Simulation summary

formula & symmetry & system & functional & remark & result & expt. \\
\hline
B2 iron monosilicide & - & under biaxial strain of +3% in the (001) plane, other dimensions fixed & HISS & without LO-TO splitting & highest phonon wavenumber at q = 0 (without LO–TO splitting) 290 1/cm & unstrained FeSi (cubic B20, P213): highest zone-centre phonon 454 cm⁻¹ (single crystal, 4 K, far-infrared reflectivity) \\
SbTaO4 & Cmc21 & - & DFT (r2SCAN) & - & hole conductivity effective mass (directional harmonic mean) 2.351 m₀ & - \\
Pb3SSeTe & P3m1 & - & hybrid DFT (HSE06) & - & calculated E$_{g}$ (direct) 1.503 eV & - \\
BaSr$_{3}$Cl$_{4}$I$_{4}$ & I4mm & - & SG4 & doubtful: it includes the strain energy of another functional's geometry & E$_{form}$ -2.07 eV per atom & - \\
Li$_{2}$InGaSe$_{4}$ & I$\bar{4}$ & - & MACE-MPA-0 (machine-learned potential) & - & volume 25.6 Å^3/atom & - \\
Pd3Si & Pm-3m & - & hybrid DFT (HSE06) & - & E$_{form}$ -0.53 eV per atom & Pd3Si (Pnma): formation enthalpy -253 kJ/mol (298 K) \\
Ti$_{4}$Ta$_{4}$CrMo & P$\bar{1}$ & - & DFT-PBEsol & - & volume 16.2 Å^3/atom & - \\
Sn$_{2}$GeSiO$_{8}$ & Imm2 & - & DFT (r2SCAN) & - & CBM effective mass 0.27 m₀ & - \\
L12 CrPd$_{3}$ & Pm$\bar{3}$m & -1.5% axial strain in the [001] direction & PET-OMat-S (machine-learned potential) & - & Γ-point frequency of the computational cell's topmost phonon branch 247.5 1/cm; strain energy per atom 1.255 meV/atom; tension-positive uniaxial stress -1.752 GPa & - \\
BaBeAsH & P3m1 & - & SCAN+rVV10 & - & volume 18.3 Å^3/atom & - \\
Bi$_{2}$VO$_{5}$ & Cmc2$_{1}$ & - & DFT-PBEsol & - & N(E) within ~0.4 eV of E$_{F}$ 0.273 states/eV per atom; spin polarization around the Fermi energy 56.44 %; largest single-site spin moment (m$_{max}$) 0.682 μ_B & - \\
Sb$_{3}$Se$_{2}$ & R$\bar{3}$m & - & DFT (r2SCAN) & without LO-TO splitting & highest phonon wavenumber at q = 0 (without LO–TO splitting) 184 1/cm & - \\
Ti$_{2}$NbAlC$_{2}$ & P3m1 & - & HSE03 & - & calculated E$_{gap}$ 0.00 eV & - \\
Ca5Au2O8 & I4/mmm & - & DFT-PBEsol & - & CBM effective mass 0.52 m₀ & - \\
CsMg$_{4}$P$_{2}$As & P4/mmm & - & SevenNet-0+D3(BJ) (machine-learned potential) & - & lowest optical phonon frequency at Γ (imaginary shown as negative) 39.20 1/cm & - \\
Re$_{4}$S$_{4}$Te$_{3}$Se & R3m & (0001) plane strained biaxially by +1% & PET-OMat-S (machine-learned potential) & - & volume 21.4 Å^3/atom & - \\
KMgCuSe$_{2}$ & P2/c & at p = 4 GPa & HLE16 & - & direction-averaged optical dielectric constant 4.063; orientationally averaged refractive index in the long-wavelength limit 2.016 & - \\
CuInGa$_{4}$Se$_{8}$ & P$\bar{4}$2m & - & DFT (r2SCAN) & - & a-axis length 5.490 Å; c-axis length 11.46 Å; mass density 5.237 g/cm3; average nearest-neighbor distance ⟨d$_{NN}$⟩ 2.437 Å & - \\
NaCuHgSnS$_{4}$ & I$\bar{4}$ & - & DFT (r2SCAN) & - & lowest optical phonon frequency at Γ (imaginary shown as negative) 41.50 1/cm & - \\
LaInTe$_{2}$ & R3m & -2% axial strain in the [11$\bar{2}$0] direction & vdW-DF & - & strain energy per atom 1.691 meV/atom; tension-positive uniaxial stress -0.656 GPa & - \\
iridium & R$\bar{3}$m & - & MS0 & - & volume 13.8 Å^3/atom & Ir (Fm-3m): volume 14.15 Å³/atom (diffraction) \\
manganese gallium nitride & Pm$\bar{3}$m & - & BEEF-vdW & - & E$_{form}$ -0.26 eV per atom & - \\
Sr$_{2}$PtCu$_{3}$ & R$\bar{3}$m & - & DFT (r2SCAN) & - & (ρλ)_c 16.93 10⁻¹⁶ Ω m² & - \\
Ga$_{3}$AlN$_{3}$Sb & Cm & - & r²SCAN+D4 & - & volume 14.4 Å^3/atom & - \\